Calculated properties

| Crystal | Symmetry | measured | Method | Result |
|---|---|---|---|---|
| tetragonal CuMg₂InS₄ | No. 121 | - | Boltzmann equation in r2SCAN | off-diagonal share of the lattice thermal conductivity at 300 K from r2SCAN Boltzmann transport 2.15 %; r2SCAN Boltzmann-transport lattice thermal conductivity anisotropy (highest/lowest direction) at 300 K 1.34; r2SCAN BTE phonon thermal conductivity κ_ph in the direction of poorest heat conduction at 300 K 6.73 W m⁻¹ K⁻¹; mean relative phonon linewidth at 300 K (BTE, r2SCAN) 2.40 %; orientationally averaged κ_lat at 300 K from r2SCAN 8.24 W m⁻¹ K⁻¹ |
| orthorhombic BaGe₂O₅ | No. 64 | - | r²SCAN | volumetric mass density 6.13 g/cm^3; decomposition energy ΔE_d (compound minus competing phases) 29 meV per atom; cohesion energy 5.24 eV atom⁻¹ |
| trigonal SrMg₂As₂ | No. 164 | - | r2SCAN+rVV10 | total magnetic moment per atom 0.0 μ_B/atom |
| chalcopyrite ZnSiAs₂ | No. 122 | thermal conductivity = 14 W/(m K) (300 K) | r2SCAN+rVV10 | r2SCAN phonon thermal conductivity in the a direction at 300 K from Boltzmann transport theory 23.58 W m⁻¹ K⁻¹; b-axis lattice thermal conductivity at 300 K from the Boltzmann transport equation with r2SCAN 23.58 W m⁻¹ K⁻¹; lattice thermal conductivity κ_L in the c direction at 300 K from the phonon BTE with the r2SCAN functional 21.09 W m⁻¹ K⁻¹; phonon MFP at 50% of cumulative κ_L at 300 K from the Boltzmann transport equation with r2SCAN 275.0 nm; r2SCAN-BTE orientationally averaged lattice thermal conductivity at 300 K in the isotopically pure limit 23.67 W m⁻¹ K⁻¹; r2SCAN+rVV10 four-phonon scattering fraction for heat-carrying modes at 300 K 10.2 % |
| orthorhombic Zr₃O₃N₂ | No. 63 | - | HSE | phonon thermal conductivity in the direction of highest conductivity at 300 K from HSE06 Boltzmann transport calculations 17.90 W m⁻¹ K⁻¹ |
| tetragonal Ni₄Si | No. 87 | - | r²SCAN | B_0 237 GPa |
| tetragonal RbAu₄Sb₄ | No. 137 | - | r2SCAN+rVV10 | cell volume per atom 26 Å³ per atom |
| orthorhombic MnVO₄ | No. 74 | - | Boltzmann equation in r2SCAN+U | wave-like tunneling fraction of the lattice thermal conductivity at 300 K from the Boltzmann transport equation with r2SCAN+U 3.82 %; average phonon linewidth-to-frequency ratio at 300 K from the Boltzmann transport equation with r2SCAN+U 1.81 % |
| hexagonal PrAuIn (112̄1) surface | No. 189 | - | r²SCAN | surface energy γ 1.0 J m-2 |
| orthorhombic Cd₄TeS₃ | No. 31 | - | HSEsol | total magnetic moment per atom 0.0 μ_B/atom |
| Sr5Ge2Bi | I4/mcm | - | r²SCAN | E_form -0.8 eV atom⁻¹ |
| rhombohedral ZrNb₂C₂ | No. 166 | - | r²SCAN | rms Fermi velocity 5.63 10⁵ m/s; plasma frequency for light polarized along a 3.79 eV; ω_p,b 3.79 eV; c-axis plasma frequency 3.40 eV |